DFT results

formula & symmetry & case & method & remark & result & experiment \\
\hline
GaGd3O6 & R3 & - & GGA-PBEsol & - & magnetic moment 2.1 μB/atom & - \\
Ca2SnTe3 & Immm & uniaxial ε_[010] = +2%, ε⊥ = 0 & WC & - & calculated smallest direct gap 1.218 eV & - \\
AsBaIZn & R-3m & - & mTASK & - & electron effective mass 0.16 m_e & - \\
Ag2Hf & P4/nmm & - & GGA-PBEsol & - & lowest optical phonon at the zone centre (negative if imaginary) 67.88 cm⁻¹ & - \\
CoCu2 & P-3m1 & - & HSE12 & doubtful; without LO-TO splitting & highest zone-center phonon 244 cm-1 & - \\
ScAl4P5 & I-4 & on the lattice of ScAl4As5 & SevenNet-l3i5 (machine-learned potential) & - & lowest optical phonon at the zone centre (negative if imaginary) 130.9 cm⁻¹ & - \\
Ag2Te4VZn & I-4 & - & PET-OMat-S (machine-learned potential) & without LO-TO splitting & highest zone-center phonon 263 cm-1 & - \\
CuPt-type In0.5Al0.5P & - & +1% strain applied along the [0001] axis & GFN1-xTB (tight binding) & - & volume 24 Å³/atom & - \\
B2InNSb2 & Cm & - & HSE03 & - & calculated band gap 0.0 eV & - \\
2H delafossite copper aluminum dioxide & - & - & r2SCAN meta-GGA & - & lattice constant a 2.843 Å; lattice constant c 11.31 Å; density 5.138 g/cm³; mean distance to the nearest neighbour 1.875 Å; mean distance from Al to its 6 nearest neighbours 1.903 Å & a = 2.858, c = 11.293 Å (diffraction); CuAlO2 (rhombohedral, R-3m): density = 5.104 g/cm³ (X-ray) \\
TiNbAl4 & F-43m & - & HSE06 hybrid DFT & - & calculated band gap 0.0 eV & - \\
AsKO5Zr & C2/c & - & optPBE-vdW & - & volume 15 Å³/atom & - \\
N3Ta2V & Ima2 & - & r2SCAN meta-GGA & - & electron-phonon coupling constant λ 0.126; electrons' mean free path at 300 K 23.42 nm & - \\
W & Cccm & - & HISS & - & density of states within about 0.2 eV of the Fermi level 0.681 states/eV per atom & - \\
AgTi4Zn & P4/mmm & - & GGA-PBEsol & - & resistivity times mean free path, ρλ (in the basal plane) 17.60 10⁻¹⁶ Ω m²; resistivity times mean free path, ρλ (along c) 19.18 10⁻¹⁶ Ω m²; Poisson's ratio (Hill average) 0.311; longitudinal speed of sound in a polycrystal 5.606 km/s; transverse speed of sound in a polycrystal 2.935 km/s; elastic Debye temperature 386.7 K & - \\
Bi7O12Sb & P1 & - & GGA-PBEsol & - & longitudinal speed of sound in a polycrystal 2.651 km/s; transverse speed of sound in a polycrystal 1.690 km/s; elastic Debye temperature 213.1 K & - \\